Calculated properties

crystal, space group, system, functional, remark, result, experiment
GaAlPSb, P3m1, +2.25% shear strain between [1-100] and [0001], MACE-MPA-0 (machine-learned potential), without LO-TO splitting, top optical phonon 407 cm⁻¹, -
MgHgTe2, Fd-3m, -, DFT-LDA, doubtful: it includes the strain energy of another functional's geometry, energy relative to the P4/mmm order 63.56 meV/atom, -
Ru2IrCuAl4, "Pmmm, No. 47", "(100) biaxial strain, ε = +0.75%", DFT (PBE), -, lattice constant a 3.027 Å; lattice constant b 4.242 Å; lattice constant c 8.505 Å; density 8.603 g/cm³; mean distance to the nearest neighbour 2.582 Å; shortest distance from Cu to its first shell of neighbours 2.606 Å, -
ordered Zr0.5Ti0.5Ge, "Pmma, No. 51", "(001) biaxial strain, ε = -2%", DFT (PBEsol), -, lattice constant a 7.437 Å; lattice constant b 3.745 Å; lattice constant c 4.840 Å; density 7.005 g/cm³; mean distance to the nearest neighbour 2.643 Å; shortest distance from Ti to its first shell of neighbours 2.643 Å, -
Ta, Fm-3m, -, MACE-MPA-0 (machine-learned potential), -, volume 18.6 Å³ per atom, "Ta (P-421m): volume = 18.44 Å³/atom (295 K, diffraction)"
ordered Sn0.0625Ge0.0625Si0.875, "P-42m, No. 111", -, PET-MAD-S 1.6 (machine-learned potential), without LO-TO splitting, top optical phonon 491 cm⁻¹, -
Pb2AsTaO6, "Pmm2, No. 25", -, DFT (PBEsol), -, lattice constant a 4.028 Å; lattice constant b 8.200 Å; lattice constant c 4.330 Å; density 8.896 g/cm³; mean distance to the nearest neighbour 2.005 Å, -
In4TeSe2S, P3m1, -, PET-OMat-S+D3(BJ) (machine-learned potential), -, shear modulus (Hill average) 13.31 GPa; Young's modulus (Hill average) 34.49 GPa; elastic constant C11 59.82 GPa; elastic constant C12 22.14 GPa; elastic constant C13 14.13 GPa; elastic constant C33 39.64 GPa, -
Hf2NbN3, "P-3m1, No. 164", -, DFT (PBEsol), -, density of states within about 0.2 eV of the Fermi level 0.325 states/eV per atom, -
HfVGeO6, "P3m1, No. 156", at p = 10 GPa, DFT-LDA, -, density of states within about 0.2 eV of the Fermi level 0.497 states/eV per atom; spin polarisation near the Fermi level 100 %; largest spin moment on one atom 0.929 μB, -
ordered YTa0.5Nb0.5O4, "C2, No. 5", "under uniaxial strain of +1.5% in the [001] direction, other dimensions fixed", r2SCAN meta-GGA, -, theoretical smallest direct gap 4.392 eV, -
bixbyite Al2O3, "Ia-3, No. 206", -, DFT (PBEsol), -, mean electron mass 0.38 electron masses, -